DFT results

At the MACE-MPA-0 (machine-learned potential) level, PbGaAlSe4 (P4/nbm, tetragonal) (on the lattice of PbGaAlS4) (remark: without LO-TO splitting) shows a highest optical phonon frequency at Γ of 388 cm^-1.
At the GGA-PBEsol level, Pt3Au2 (R-3m, rhombohedral) (+4.5% shear strain between [11-20] and [0001]) (remark: without LO-TO splitting) shows a highest optical phonon frequency at Γ of 176 cm^-1.
According to GGA-PBEsol, MgAs2 (I4_122, tetragonal) (at 4 GPa) (remark: without LO-TO splitting) has a highest optical phonon frequency at Γ of 346 cm^-1.
According to SevenNet-l3i5 (machine-learned potential), Y3Cu2Al (P4/mmm, tetragonal) (remark: without LO-TO splitting) has a highest optical phonon frequency at Γ of 249 cm^-1.
At the HISS level, SrAgO2 (P4/mmm, tetragonal) (+1.6% uniaxial strain along [001]) (remark: without LO-TO splitting) shows a highest optical phonon frequency at Γ of 579 cm^-1.
As measured, unstrained MgTiO3 (R-3) has a highest zone-centre phonon of 714 cm⁻¹ (powder, 293 K, Raman spectroscopy). At the r²SCAN level, ilmenite-type MgTiO3 (+3% biaxial strain in the (11-20) plane, other dimensions held) (remark: without LO-TO splitting) shows a highest optical phonon frequency at Γ of 686 cm^-1.
According to r²SCAN, CdGa2S3Se (P1, triclinic) (remark: without LO-TO splitting) has a highest optical phonon frequency at Γ of 355 cm^-1.
At the GGA-PBEsol level, BaMgPd2Cd2 (P-3m1, trigonal) (on the lattice of BaMgPd2Zn2) (remark: without LO-TO splitting) shows a highest optical phonon frequency at Γ of 256 cm^-1.
At the GGA-PBEsol level, Mg2Hf2GeO8 (C2) (remark: without LO-TO splitting) shows a highest optical phonon frequency at Γ of 680 cm^-1.
At the HSE06 level, YTlSTe (R3m, rhombohedral) (remark: without LO-TO splitting) shows a highest optical phonon frequency at Γ of 221 cm^-1.
At the HSE06 level, SrPtAl (P-62m, hexagonal) (remark: without LO-TO splitting) shows a highest optical phonon frequency at Γ of 311 cm^-1.
According to GGA-PBEsol, Mg3GeN (Pm-3m, cubic) (remark: without LO-TO splitting) has a highest optical phonon frequency at Γ of 519 cm^-1.
At the LDA level, Ra2ZnWO6 (Fm-3m, cubic) (remark: without LO-TO splitting) shows a highest optical phonon frequency at Γ of 793 cm^-1.
According to GGA-PBEsol, Ca2RuIrGaSi (Pmm2, orthorhombic) (+2.25% shear strain between [010] and [100]) (remark: without LO-TO splitting) has a highest optical phonon frequency at Γ of 363 cm^-1.
According to GGA-PBEsol, CdAl4As4Se (R3m) (remark: without LO-TO splitting) has a highest optical phonon frequency at Γ of 382 cm^-1.
According to PET-OMat-S (machine-learned potential), ordered In0.8Ga0.2P0.6As0.4 (Imm2, orthorhombic) (remark: without LO-TO splitting) has a highest optical phonon frequency at Γ of 315 cm^-1.